Calculated properties

| Compound | Symmetry | Case | Functional | Remark | Result | measured |
|---|---|---|---|---|---|---|
| Al2InN5Sc2 | R-3m, rhombohedral | - | GGA-PBEsol | - | εs 33.2 | - |
| AgAlMnTe3 | P1, triclinic | - | GGA-PBEsol | - | maximum site-projected spin moment 4.144 μB; reciprocal of the direction-averaged inverse hole effective mass 0.810 m_0 | - |
| MoCoSi | P-62m | - | GGA-PBEsol | - | softest optical mode frequency at q = 0 (negative if unstable) 143.4 cm-1 | - |
| AlMoO4 | Cmmm, orthorhombic | in the MoInO4 lattice | GGA-PBEsol | doubtful: differences from other cells or methods may come from unequal k-meshes, smearings or other settings | maximum site-projected spin moment 0.670 μB | - |
| GeIrPd3Si3 | R3, rhombohedral | - | PET-OMat-S (machine-learned potential) | - | elastic constant C44 7.33 GPa; ν_VRH 0.439 | - |
| AgTe2Y | P-3m1, trigonal | - | TM | - | enthalpy of formation -0.93 eV atom⁻¹ | - |
| chalcopyrite CuInS2 | - | (001) biaxial strain, ε = +3% | GGA-PBEsol | - | mean atomic volume 21.1 Å^3/atom | unstrained CuInS2 (I-42d): volume = 21.20 Å³/atom (diffraction) |
| ordered Sr0.25Ca0.75O | P-43m, cubic | - | r2SCAN+D4 | - | εs 6.8 | - |
| BaZrAu2Ga2 | Amm2 | - | optB88-vdW | - | DOS within ~0.4 eV of EF 0.455 states/eV per atom | - |
| SrLa2Zn3 | P4/mmm | - | r²SCAN | - | mean atomic volume 27.4 Å^3/atom | - |
| Al2InN3 | I-4m2, tetragonal | uniaxial strain ∥ [110]: +3% | r²SCAN | - | cell parameter a 3.263 angstrom; c lattice constant 13.61 angstrom; volumetric mass density 4.834 g/cm3; mean nearest-neighbor separation 1.952 angstrom; shortest Al–neighbor distance in the first coordination shell 1.913 angstrom; longest Al–neighbour distance in the first coordination sphere 1.924 angstrom | - |
| AuLaO2 | R-3m, rhombohedral | P = 8 GPa | vdW-DF-C09 | - | mean atomic volume 18.0 Å^3/atom | - |
| AsNi2 | Fm-3m, cubic | - | AM05 | - | mean atomic volume 13.1 Å^3/atom | - |
| B2MoRe | Amm2, orthorhombic | - | HSE | - | DOS within ~0.2 eV of EF 0.351 states/eV per atom; mean magnitude of the group velocity on the Fermi surface 7.468 10⁵ m/s; polycrystalline shear modulus in the Voigt-Reuss-Hill approximation 175.6 GPa; polycrystalline Young's modulus (Hill) 452.9 GPa; ν_VRH 0.289; longitudinal wave speed cL in a polycrystal 6.855 km s⁻¹ | - |
| Nb2TiMo | C2/m | - | r²SCAN | - | mean atomic volume 17.0 Å^3/atom | - |
| CuKMgSe2 | P2/c, monoclinic | - | MS-B86bl | - | enthalpy of formation -0.92 eV atom⁻¹ | - |